[BEEF-vdW] tetragonal magnesium fluoride: isotropic shear modulus = 50.6 GPa, isotropic Young's modulus = 128 GPa, isotropic Poisson's ratio = 0.262, elastic constant C11 = 124 GPa, elastic constant C12 = 76.1 GPa, elastic constant C13 = 54.5 GPa; vs observed: shear modulus = 53.9 GPa, Young's modulus = 138 GPa (298 K), Poisson's ratio = 0.269, C11 = 140.8 GPa (single crystal, 300 K), C12 = 90 GPa (298 K, ultrasonic pulse superposition), C13 = 63.5 GPa (298 K, ultrasonic pulse superposition)
[DFT (PBE)] CdSiP2 (I-42d): isotropic shear modulus = 39.3 GPa, isotropic Young's modulus = 100 GPa, isotropic Poisson's ratio = 0.276, elastic constant C11 = 115 GPa, elastic constant C12 = 52.7 GPa, elastic constant C13 = 59.2 GPa
[DFT (PBE)] rutile zinc fluoride: isotropic shear modulus = 33.7 GPa, isotropic Young's modulus = 90.5 GPa, isotropic Poisson's ratio = 0.343, elastic constant C11 = 111 GPa, elastic constant C12 = 79.0 GPa, elastic constant C13 = 81.6 GPa; vs observed: shear modulus = 39.4 GPa, Poisson's ratio = 0.341 (rutile, 298 K, Hill average of single-crystal constants, ultrasonic pulse), C11 = 125.5 GPa, C12 = 91.8 GPa, C13 = 83 GPa
[B3LYP] europium phosphate (P21/c): isotropic shear modulus = 56.5 GPa, isotropic Young's modulus = 146 GPa, isotropic Poisson's ratio = 0.292, elastic constant C11 = 225 GPa, elastic constant C12 = 69.7 GPa, elastic constant C13 = 80.8 GPa; vs observed: shear modulus = 63 GPa (monazite), Young's modulus = 162 GPa (polycrystal)
[HSE06 hybrid DFT] cobalt orthosilicate (Pnma): isotropic shear modulus = 64.3 GPa, isotropic Young's modulus = 168 GPa, isotropic Poisson's ratio = 0.308, elastic constant C11 = 200 GPa, elastic constant C12 = 98.6 GPa, elastic constant C13 = 99.2 GPa; vs observed: shear modulus = 62 GPa (ultrasonic resonance), Poisson's ratio = 0.316 (olivine, single crystal, 298 K, Hill average of single-crystal constants, resonance)
[revPBE] B2 CdTm: isotropic shear modulus = 27.3 GPa, isotropic Young's modulus = 70.4 GPa, isotropic Poisson's ratio = 0.291, elastic constant C11 = 74.4 GPa, elastic constant C12 = 47.2 GPa, elastic constant C13 = 47.2 GPa
[SCAN] rock-salt yttrium monosulfide (Fm-3m): isotropic shear modulus = 47.3 GPa, isotropic Young's modulus = 123 GPa, isotropic Poisson's ratio = 0.297, elastic constant C11 = 244 GPa, elastic constant C12 = 29.3 GPa, elastic constant C13 = 29.3 GPa; vs observed: shear modulus = 48.88 GPa (single crystal, isotropic average of ultrasonic single-crystal elastic constants), Young's modulus = 125.5 GPa (single crystal, isotropic average of ultrasonic single-crystal elastic constants), Poisson's ratio = 0.284 (single crystal, isotropic average of ultrasonic single-crystal elastic constants), C11 = 250 GPa, C12 = 20 GPa
[BLYP] cadmium antimonide (Pbca): isotropic shear modulus = 14.6 GPa, isotropic Young's modulus = 37.4 GPa, isotropic Poisson's ratio = 0.281, elastic constant C11 = 36.1 GPa, elastic constant C12 = 21.8 GPa, elastic constant C13 = 20.1 GPa
[HSE06+D3] cobalt triantimonide (Im-3): isotropic shear modulus = 76.0 GPa, isotropic Young's modulus = 185 GPa, isotropic Poisson's ratio = 0.214, elastic constant C11 = 237 GPa, elastic constant C12 = 43.2 GPa, elastic constant C13 = 43.2 GPa; vs observed: shear modulus = 57 GPa (skutterudite, 298 K, 95% dense), Young's modulus = 148 GPa (skutterudite, 298 K, 99% dense), Poisson's ratio = 0.23 (skutterudite, 298 K, 99% dense)
[vdW-DF3-opt2] D03 Fe3Ga: isotropic shear modulus = 61.6 GPa, isotropic Young's modulus = 167 GPa, isotropic Poisson's ratio = 0.353, elastic constant C11 = 209 GPa, elastic constant C12 = 179 GPa, elastic constant C13 = 179 GPa
[r2SCAN+D4] spinel tricobalt tetroxide: isotropic shear modulus = 89.3 GPa, isotropic Young's modulus = 238 GPa, isotropic Poisson's ratio = 0.330, elastic constant C11 = 321 GPa, elastic constant C12 = 190 GPa, elastic constant C13 = 190 GPa; vs observed: shear modulus = 83.7 GPa (polycrystal, 295 K, resonant ultrasound spectroscopy), Young's modulus = 219 GPa (polycrystal, 295 K, resonant ultrasound spectroscopy), Poisson's ratio = 0.308 (polycrystal, 295 K, resonant ultrasound spectroscopy)
[vdW-DF3-opt2] beta-brass (CuZn): isotropic shear modulus = 31.9 GPa, isotropic Young's modulus = 88.1 GPa, isotropic Poisson's ratio = 0.381, elastic constant C11 = 130 GPa, elastic constant C12 = 120 GPa, elastic constant C13 = 120 GPa; vs observed: shear modulus = 36.9 GPa (298 K, Hill average of single-crystal elastic constants, ultrasonic), Poisson's ratio = 0.356 (298 K, adiabatic, Hill average of single-crystal elastic constants, ultrasonic), C11 = 129 GPa (298 K, adiabatic), C12 = 109.7 GPa (bcc, single crystal, ordered); CuZn (bcc): Young's modulus = 98.067 GPa (polycrystal)
[vdW-DF2] galaxite (manganese aluminate): isotropic shear modulus = 76.9 GPa, isotropic Young's modulus = 201 GPa, isotropic Poisson's ratio = 0.304, elastic constant C11 = 244 GPa, elastic constant C12 = 134 GPa, elastic constant C13 = 134 GPa; vs observed: shear modulus = 88.7 GPa (single crystal, Brillouin scattering), C11 = 271.3 GPa (single crystal, Brillouin scattering), C12 = 164.8 GPa (single crystal, Brillouin scattering)
[revPBE] sphene (calcium titanium silicate) (C2/c): isotropic shear modulus = 69.8 GPa, isotropic Young's modulus = 174 GPa, isotropic Poisson's ratio = 0.246, elastic constant C11 = 157 GPa, elastic constant C12 = 70.0 GPa, elastic constant C13 = 55.6 GPa
[BEEF-vdW] titanium tin carbide MAX phase: isotropic shear modulus = 92.8 GPa, isotropic Young's modulus = 226 GPa, isotropic Poisson's ratio = 0.219, elastic constant C11 = 257 GPa, elastic constant C12 = 79.3 GPa, elastic constant C13 = 69.5 GPa; vs observed: shear modulus = 83.9 GPa, Young's modulus = 207.4 GPa, Poisson's ratio = 0.24
[rVV10] L12 Rh3Zr: isotropic shear modulus = 108 GPa, isotropic Young's modulus = 275 GPa, isotropic Poisson's ratio = 0.276, elastic constant C11 = 304 GPa, elastic constant C12 = 154 GPa, elastic constant C13 = 154 GPa
[vdW-DF-cx] 1T-vanadium diselenide: isotropic shear modulus = 31.7 GPa, isotropic Young's modulus = 76.8 GPa, isotropic Poisson's ratio = 0.212, elastic constant C11 = 141 GPa, elastic constant C12 = 25.7 GPa, elastic constant C13 = 20.8 GPa
[PBE0] orthorhombic samarium aluminate: isotropic shear modulus = 124 GPa, isotropic Young's modulus = 307 GPa, isotropic Poisson's ratio = 0.242, elastic constant C11 = 302 GPa, elastic constant C12 = 113 GPa, elastic constant C13 = 115 GPa; vs observed: shear modulus = 123 GPa (perovskite, isotropic aggregate value)
[BLYP] osmium (P63/mmc): isotropic shear modulus = 220 GPa, isotropic Young's modulus = 544 GPa, isotropic Poisson's ratio = 0.239, elastic constant C11 = 624 GPa, elastic constant C12 = 194 GPa, elastic constant C13 = 198 GPa; vs observed: shear modulus = 275.2 GPa (single crystal, Hill average of measured single-crystal constants), Young's modulus = 620 GPa (hexagonal, 298 K), Poisson's ratio = 0.25 (hexagonal, 293 K), C11 = 749.5 GPa (single crystal, 300 K), C12 = 229.9 GPa (single crystal, 300 K), C13 = 217.8 GPa (single crystal, 300 K)
[HSE06 hybrid DFT] H4Mg10O18Si3 (Pnn2): isotropic shear modulus = 97.0 GPa, isotropic Young's modulus = 240 GPa, isotropic Poisson's ratio = 0.235, elastic constant C11 = 278 GPa, elastic constant C12 = 68.6 GPa, elastic constant C13 = 96.3 GPa; vs observed: H4Mg10O18Si3 (superhydrous B, Pnnm): shear modulus = 96.99 GPa (Hill average of single-crystal elastic constants), Poisson's ratio = 0.24 (Hill average of single-crystal elastic constants)
[vdW-DF-cx] fcc calcium (Fm-3m): isotropic shear modulus = 8.09 GPa, isotropic Young's modulus = 21.0 GPa, isotropic Poisson's ratio = 0.296, elastic constant C11 = 22.3 GPa, elastic constant C12 = 14.5 GPa, elastic constant C13 = 14.5 GPa; vs observed: shear modulus = 7.35 GPa, Young's modulus = 19.61 GPa (sublimed calcium, Martens mirror extensometer), Poisson's ratio = 0.31 (polycrystal, 295 K), C11 = 27 GPa, C12 = 18 GPa
[DFT-LDA] orthorhombic chrome carbide: isotropic shear modulus = 193 GPa, isotropic Young's modulus = 494 GPa, isotropic Poisson's ratio = 0.278, elastic constant C11 = 561 GPa, elastic constant C12 = 257 GPa, elastic constant C13 = 267 GPa; vs observed: shear modulus = 182 GPa (polycrystal, ultrasonic interferometry), Young's modulus = 372.65 GPa (293 K), Poisson's ratio = 0.22 (orthorhombic)
[PBE+D3] xenotime thulium phosphate: isotropic shear modulus = 70.6 GPa, isotropic Young's modulus = 184 GPa, isotropic Poisson's ratio = 0.301, elastic constant C11 = 290 GPa, elastic constant C12 = 31.2 GPa, elastic constant C13 = 101 GPa; vs observed: Young's modulus = 162 GPa (polycrystal, 98% dense), Poisson's ratio = 0.303 (polycrystal, 98% dense)
[r2SCAN+D4] NaCl-type calcium telluride: isotropic shear modulus = 27.2 GPa, isotropic Young's modulus = 66.9 GPa, isotropic Poisson's ratio = 0.228, elastic constant C11 = 94.5 GPa, elastic constant C12 = 14.4 GPa, elastic constant C13 = 14.4 GPa